Simulation summary

r2SCAN+rVV10 predicts that Li2BaAg2 (I4/mmm) has a volume of 25 A^3/atom.
DFT (r2SCAN) predicts that triclinic Mn3Ga4Si3N10 (P1) has a volume of 11 A^3/atom.
DFT (r2SCAN) gives La5Cu4P4O4Cl2 (I4/mmm) a ΔE_f of -2.2 eV/atom.
Experimentally, TiRh3 (Pm-3m) has a density of 10.51 g/cm³. DFT (PBE) predicts that hexagonal TiRh3 (P6_3/mmc) has a crystallographic density D_x of 10.36 g/cc, a cohesive energy of 6.22 eV/atom and a density of states at the Fermi energy of 0.85 per eV per atom.
DFT (PBE) predicts that Na4CoO4 (P-1) has a total magnetic moment per atom of 0.0 μ_B/atom.
DD-r2SCANH with spin-orbit coupling predicts that AcNbO4 (I41/a) has a computed E_g of 7.2 eV.
r2SCAN+rVV10 gives cubic CrSb3 (Im-3) a ΔE_f of -0.1 eV/atom.
Measurements on TiBO3 (R-3c) find a volume of 9.42 Å³/atom (diffraction). DFT (PBE) gives calcite-type TiBO3 a volume of 10 A^3/atom.
r2SCAN+rVV10 predicts that triclinic NaMn(OH)4 (P-1) has a largest atom-resolved magnetic moment of 3.28 Bohr magnetons, a volume magnetization μ_0M of 0.00 T and an energy advantage of parallel spin alignment over the best alternative arrangement of -4 meV per magnetic atom.
Measurements on BiFeO3 (R3c) find a saturation magnetisation of 0.0013 T (298 K, approximate, epitaxial film of an antiferromagnet). Measurements on BiFeO3 (R3c) find an ordered moment of 3.9 μB (for Fe, give or take 0.2, including the spin that spreads onto neighbouring oxygen, at 5 K, by inelastic neutron scattering, on a single crystal). r2SCAN+U predicts that BiFeO3 (Pmc21) has a largest atom-resolved magnetic moment of 3.78 Bohr magnetons, a volume magnetization μ_0M of 0.00 T and an energy advantage of parallel spin alignment over the best alternative arrangement of -186.7 meV per magnetic atom.
DFT (r2SCAN) gives triclinic Cs3Pb3Bi (P-1) a crystallographic density D_x of 5.70 g/cc and a cohesive energy of 2.26 eV/atom.
DFT (r2SCAN) gives monoclinic ScRhS3 (C2/m) a total magnetic moment per atom of 0.0 μ_B/atom.
DFT (r2SCAN) gives Pu3Ga4Al5 (P4/mmm) a volume of 19 A^3/atom.
r2SCAN+rVV10 predicts that tetragonal ThGeTe (P4/nmm) has a volume of 27 A^3/atom.
DFT (r2SCAN) predicts that orthorhombic LiAu2 (Pnma) has a total magnetic moment per atom of 0.0 μ_B/atom.
r2SCAN+rVV10 gives orthorhombic Tl2Mn3Se4 (C222) a ΔE_f of -0.8 eV/atom.
an optimally tuned hybrid (PBE-based) predicts that rhombohedral NaBiTi2O6 (R3) has a tuned percentage of short-range HF exchange of 20.6 % and a spread of the Wannier function used for tuning of 1.08 Å².
r2SCAN+U predicts that rhombohedral Cs4Mn3Br12 (R-3m) has a crystallographic density D_x of 4.28 g/cc, a signed distance to the hull of all other phases (positive above) of 32 meV per atom and a density of states at the Fermi energy of 0.35 per eV per atom.
DFT (r2SCAN) gives orthorhombic ReO2 (Pbcn) (treated as non-magnetic) a bulk modulus K of 305 GPa.
DFT (r2SCAN) predicts that tetragonal Sr2GaRuO6 (P4/mcc) has a volume of 12 A^3/atom.
DFT (r2SCAN) predicts that monoclinic CaZrTeO6 (Pc) has a total magnetic moment per atom of 0.0 μ_B/atom.
r2SCAN+rVV10 gives orthorhombic Li2Tl2SnTe4 (Fmm2) a ΔE_f of -0.6 eV/atom.
DFT (PBE) predicts that tetragonal Fe3Co4RhB2 (P4/mbm) has a total magnetic moment per atom of 1.4 μ_B/atom.
optB86b-vdW gives rhombohedral BiBO3 (R-3c) a ΔE_f of -2.0 eV/atom.
In experiments on Tl2MnGeTe4 (I-42m), the volume is 30.70 Å³/atom (175 K, diffraction). DFT (PBE) gives tetragonal Tl2MnGeTe4 (I-42m) a volume of 32 A^3/atom.
r2SCAN+rVV10 predicts that trigonal Ti5Se4S2Cl8 (P3) has a crystallographic density D_x of 3.02 g/cc, a signed distance to the hull of all other phases (positive above) of 27 meV per atom and a cohesive energy of 4.36 eV/atom.
Measurements on Sb2S3 (Pnma) find a volume of 24.37 Å³/atom (diffraction). r2SCAN+rVV10 gives monoclinic Sb2S3 (P2_1/m) a volume of 27 A^3/atom.
DFT (r2SCAN) gives MgAu2 (I4/mmm) a volume of 18 A^3/atom.
r2SCAN+rVV10 gives orthorhombic KCu4Se4 (Cmmm) a volume of 23 A^3/atom.
DFT (PBE) gives orthorhombic K2PdAs2 (Cmcm) a volume of 29 A^3/atom.
DFT (r2SCAN) predicts that Cu2HfIn (Fm-3m) has a crystallographic density D_x of 10.91 g/cc, a signed distance to the hull of all other phases (positive above) of -14 meV per atom, a cohesive energy of 4.35 eV/atom and a density of states at the Fermi energy of 0.30 per eV per atom.
DFT (r2SCAN) gives the (210) surface of orthorhombic CaCl2 (Pnnm) a specific surface energy of 0.3 J/m^2.